Calculated properties

When Rb2PtSi2 in P-3m1 is calculated with HSE06@PBE, the computed band gap is 0.41 eV. We ran DFT-LDA on cubic perovskite lithium barium fluoride and found that its computed band gap is 6.64 eV. In experiments on LiBaF3 (Pm-3m), the optical gap is 10.08 eV (single crystal, VUV absorption edge). When anduoite (ruthenium diarsenide) (+1% biaxial strain in the (001) plane) is calculated with PBE0@PBE, the computed band gap is 1.57 eV. Experiment gives unstrained RuAs2 (Pnnm) a band gap of 0.69 eV (powder, temperature-dependent resistivity). When Mg3InC in Pm-3m is calculated with r2SCAN meta-GGA, the computed band gap is 0.00 eV. When AlBN2 in P3m1 (-2.25% uniaxial strain along [1-100], other dimensions held) is calculated with HSE06@PBE, the computed band gap is 5.38 eV. When magnesium germanium nitride in R3m (-1.5% biaxial strain in the (0001) plane) is calculated with PBE0@PBE, the computed band gap is 2.31 eV. In the lab, MgGeN2 (Pna21) shows a band gap of 4.28 eV (film, optical transmittance). We ran HSE06@PBE on zinc-blende BP in F-43m (-1% uniaxial strain along [111]) and found that its computed band gap is 1.89 eV. When unstrained BP (zinc blende, F-43m) is measured, the band gap is 2.0 eV. We ran GW (G0W0@LDA) on zincblende aluminium phosphide in F-43m and found that its computed band gap is 2.38 eV. As measured, AlP (F-43m) has a band gap of 2.45 eV (300 K, indirect). We ran DFT (PBEsol) on Pt2Al3 in P-3m1 (+1% uniaxial strain along [0001]) and found that its computed band gap is 0.00 eV. When elemental silver in Fm-3m (+1.5% shear strain between [110] and [001]) is calculated with DFT (PBE), the computed band gap is 0.00 eV. Experimentally, unstrained Ag (Fm-3m) has a band gap of 0 eV (a metal, no gap). When zincblende zinc sulphide is calculated with HSE06 hybrid DFT, the computed band gap is 3.47 eV. Experimentally, it has a band gap of 3.54 eV (β, 300 K). When cubic strontium fluoride in Fm-3m (at 5 GPa) is calculated with HSE06+D3(BJ), the computed band gap is 9.50 eV. We ran r2SCAN+rVV10 on carbon in R-3m (-3% biaxial strain in the (0001) plane, other dimensions held) and found that its computed band gap is 0.00 eV. As measured, C (diamond, Fd-3m) has a band gap of 5.45 eV (undoped). When lithium antimonide in Fm-3m is calculated with HSE06@PBE, the computed band gap is 1.20 eV. When Li3Sb (Fm-3m) is measured, the band gap is 1.25 eV (β). When rocksalt lithium iodide (-1.5% biaxial strain in the (001) plane) is calculated with mBJ, the computed band gap is 5.30 eV. In the lab, unstrained LiI (rock salt, Fm-3m) shows a band gap of 6.1 eV (mostly low-temperature values). We ran DFT (PBEsol) on Ti2RuMo in P4/mmm and found that its computed band gap is 0.00 eV.